Computed values

delta-tungsten mononitride [P-6m2, no. 187] by PBE -> elastic constant C13 259.4 GPa, elastic constant C33 694.2 GPa, elastic constant C44 110.3 GPa
gamma-silicon nitride, strained +3.6% in shear between [001] and [110] by AM05 -> energy relative to the unstrained cell 11.28 meV/atom, shear stress 12.02 GPa
monoclinic AlGa2N3 [Cc, no. 9], uniaxial [100] strain of -1.5% by PBE -> hole mass (harmonic mean over directions) 0.515 m_e, energy relative to the unstrained cell 2.144 meV/atom, uniaxial stress, positive in tension -4.013 GPa
trigonal ordered Mg0.25Cd0.25Zn0.5O [P3m1, no. 156] by PBEsol -> theoretical smallest direct gap 0.529 eV
ZnSc2O4 spinel by MACE-MPA-0 (machine-learned potential) (remark: without LO-TO splitting) -> highest zone-center phonon frequency 603 cm-1
cubic MgH2 (magnesium hydride) [Pa-3, no. 205] by LAK -> volume 9.1 Å³/atom; vs experiment: MgH2 (P42/mnm): volume 10.27 Å³/atom (diffraction)
HgZnPI [Pmm2], +1% biaxial strain in the (001) plane by PBE+D3(BJ) -> theoretical band gap 1.24 eV
cubic ordered Sn0.75Si0.25C [P-43m, no. 215], (001) in-plane biaxial strain of +1% by PET-OMat-S (machine-learned potential) -> energy relative to the unstrained cell 2.296 meV/atom, mean in-plane stress, positive in tension 2.467 GPa
tetragonal RuNi [P4/mmm, no. 123], uniaxial [100] strain of +1.5% by PET-OMat-S (machine-learned potential) -> lowest optical phonon at the zone centre (negative if imaginary) 179.3 cm⁻¹
monoclinic ordered W0.5Mo0.5O3 [P21, no. 4] by PET-MAD-S 1.6 (machine-learned potential) (remark: doubtful: this method may have relaxed the cell to another structure than the given one) -> lowest optical phonon at the zone centre (negative if imaginary) 71.04 cm⁻¹
monoclinic Na8GaNbO8 [C2/m, no. 12] by LDA -> density of states within about 0.4 eV of the Fermi level 0.257 states/eV per atom
NaLaW2O8 [I-4] by PBE -> lattice constant a 5.419 Å, lattice constant c 11.74 Å, density 6.334 g/cm³, mean distance to the nearest neighbour 1.927 Å, shortest distance from Na to its first shell of neighbours 2.557 Å, longest distance from Na to its first shell of neighbours 2.622 Å